1. orthorhombic yttrium indate: GAM hole effective mass (harmonic mean over directions) 1.434 m_e
2. monoclinic Cd2Hg3SSeTe3 [#8]: HISS m_e* 0.06 m_e
3. tetragonal As4Cd2GeSi [#82], at 6 GPa: DFT-LDA (remark: without LO-TO splitting) highest Γ-point phonon frequency 417 cm^-1
4. BaIn2 [Imma], +1.5% biaxial strain in the (001) plane, other dimensions held: MACE-MPA-0 (machine-learned potential) (remark: without LO-TO splitting) highest Γ-point phonon frequency 122 cm^-1
5. trigonal PtS2SnTe2 [#156], +1% biaxial strain in the (0001) plane: rVV10 (remark: doubtful: it relaxed to a cell whose proportions differ from the given one's by over 8%) DOS near E_F (about ±0.2 eV) 0.415 states/eV per atom, energy relative to the unstrained structure 1.194 meV/atom, half-trace of the in-plane stress tensor (compression negative) 0.843 GPa
6. wurtzite-kesterite AZTS: DFT (PBEsol) volume per atom 22.3 Å³ per atom
7. triclinic Cl4I2InNa3 [#2], +1% biaxial strain in the (001) plane: r2SCAN meta-GGA (remark: without LO-TO splitting) highest Γ-point phonon frequency 225 cm^-1
8. C40 vanadium disilicide [#180], +2.4% uniaxial strain along [11-20], other dimensions held: OFR2 DOS near E_F (about ±0.2 eV) 0.555 states/eV per atom, energy relative to the unstrained structure 7.803 meV/atom, longitudinal stress in uniaxial tension (+) or compression (−) 8.536 GPa
9. CdIn2SiN4 [I-42m], at 5 GPa: GW (G0W0@HSE06) theoretical E_g 1.95 eV
10. rutile-type osmium(IV) oxide: r2SCAN meta-GGA 300 K lattice-scattering resistivity in the basal plane 17.58 micro-ohm cm, c-axis ρ_e-ph at 300 K 23.22 micro-ohm cm, electron-phonon interaction constant lambda 0.315, electronic MFP λ_e (T = 300 K) 10.56 nm; vs experimental value: resistivity = 60 μΩ cm (single crystal, 300 K, approximate value), resistivity = 22.4 μΩ cm (single crystal, 295 K)
11. tetragonal Ag2CaSiTe4 [#121]: PET-OMat-S+D3(BJ) (machine-learned potential) (remark: doubtful: it relaxed to a cell whose proportions differ from the given one's by over 8%) E_form -0.35 eV atom⁻¹
12. tetragonal AsBiTl2 [#122]: DFT-LDA (remark: doubtful: it includes the strain energy of another functional's geometry) E_form 0.20 eV atom⁻¹